DFT results

r²SCAN predicts that Pt7Rh3 [C2/m] has a calculated band gap of 0.00 eV.
HSE predicts that KTP-type RTP has a calculated band gap of 4.79 eV. Measurements on RbTiO(PO4) (Pna21) find an optical gap of 3.44 eV (along a, polarized transmission).
HSE predicts that RhAcKO3 [C2/m] has a calculated band gap of 0.00 eV.
r²SCAN gives titanium diarsenide (TiAs2) [I4/mcm] a calculated band gap of 0.00 eV.
HSE predicts that ordered Sr0.5Ca0.5O2 [C2/m] has a calculated band gap of 4.40 eV.
r²SCAN predicts that CrCoSe3 [Cmc2_1] has a calculated band gap of 0.00 eV.
HSE gives CeCaNa2Br8 [P2/m] a calculated band gap of 1.76 eV.
HSE predicts that C14H22CoN4O10 [P-1] has a calculated band gap of 4.43 eV.
HSE predicts that C15H14F3N3O3 [P-1] has a calculated band gap of 3.76 eV.
r²SCAN gives PdY2CaO6 [P2_1/c] a calculated band gap of 2.16 eV.
HSE gives SrYCuSe3 [Cmcm] a calculated band gap of 1.91 eV.
HSE predicts that MgCu2K2Cl6 [C2/m] has a calculated band gap of 3.75 eV.